Calculated properties

NbZn3 (Pm-3m), in the MnZn3 lattice by GGA-PBEsol -> density of states within about 0.2 eV of the Fermi energy 0.297 states/eV per atom, ⟨vF⟩ 6.108 10⁵ m/s, polycrystalline shear modulus in the Voigt-Reuss-Hill approximation 114.8 GPa, VRH Young's modulus 295.5 GPa, elastic stiffness constant C11 338.2 GPa, elastic stiffness constant C12 178.8 GPa
CdMgO6W2 (Pmn2_1) by PET-OMAD-S (machine-learned potential) -> lowest optical-branch frequency at the BZ center (negative for an imaginary mode) 73.41 1/cm
orthorhombic calcium titanium oxide (Pnma), uniaxially strained by -0.5% along [001] by PET-MAD-S 1.6 (machine-learned potential) -> average volume per atom 11.1 A^3/atom [measured: unstrained CaTiO3 (Pnma): volume 11.18 Å³/atom (diffraction)]
AsILaNa (P4/mmm) by GW (G0W0 from PBE) -> theoretical band gap 0.26 eV
AlCd2NbS6 (R3) by GGA-PBE -> formation energy per atom -0.75 eV/atom
Sn3N4 (I-43d) by LDA -> theoretical band gap 0.21 eV [measured: Sn3N4 (γ, spinel, Fd-3m): band gap 1.55 eV]
hcp metallic lithium, uniaxially strained by +2% along [11-20] by GGA-PBEsol -> density of states within about 0.2 eV of the Fermi energy 0.492 states/eV per atom, ⟨vF⟩ 7.634 10⁵ m/s
lead oxymolybdate (C2/m), uniaxially strained by +1% along [010] by LDA -> average volume per atom 15.7 A^3/atom [measured: unstrained Pb2MoO5 (C2/m): volume 16.98 Å³/atom (diffraction)]
Al2GaN4Sc (Cm) by GGA-PBEsol -> B0 179 GPa
Mo2N (I41/amd) by GGA-PBEsol -> a 4.216 Å, c 7.959 Å, ρ 9.669 g/cm3, average nearest-neighbor distance ⟨dNN⟩ 2.075 Å, shortest N–X distance (X in the first shell) 2.075 Å, largest N–ligand distance in the first coordination shell 2.110 Å [measured: a = 4.21, c = 8.06 Å (tetragonal), density 9.3 g/cm³ (β, tetragonal)]
FeGeRh (P-62m) by r²SCAN -> theoretical band gap 0.00 eV
Fe3O12SrTi4 (Im-3) by PBE+U -> maximum local spin moment 3.730 Bohr magnetons
CrF6V, 2D slab by HSE -> maximum local spin moment 2.894 Bohr magnetons
CaLiN (Pnma), +1% isotropic strain within the (001) plane by GGA-PBEsol -> strain-induced change in total energy 1.087 meV atom⁻¹, mean in-plane stress σ∥ (positive = tensile) 1.439 GPa
V9Fe3Ga4 (Pm) by GGA-PBE -> formation energy per atom -0.22 eV/atom
N2SeTi2 (Cmc2_1) by GGA-PBEsol -> formation energy per atom -1.23 eV/atom
Al3BIn2N6 (Cm) by LDA -> average volume per atom 10.9 A^3/atom
BrGe2P, 2D slab, biaxially strained in plane by +1.2% by GGA-PBE -> valence band maximum below the vacuum level 5.48 eV
TaNbP2 (Imm2), Imm2 order with 17% unlike pairs by PET-OMAD-S (machine-learned potential) -> B0 189 GPa
GeH3LiO3 (Pna2_1) by PBEsol0 -> theoretical band gap 5.77 eV
TaNbN2 (P321) by SevenNet-l3i5 (machine-learned potential) -> B0 270 GPa
CdHg4S5 (R3m) by SevenNet-l3i5 (machine-learned potential) -> average volume per atom 26.9 A^3/atom
GeO4Sn (Cmmm), +2% isotropic strain within the (001) plane by SevenNet-l3i5 (machine-learned potential) -> average volume per atom 11.5 A^3/atom
Mo2S7SeV2 (P3m1) by GGA-PBE -> net spin moment 0.14 μB per atom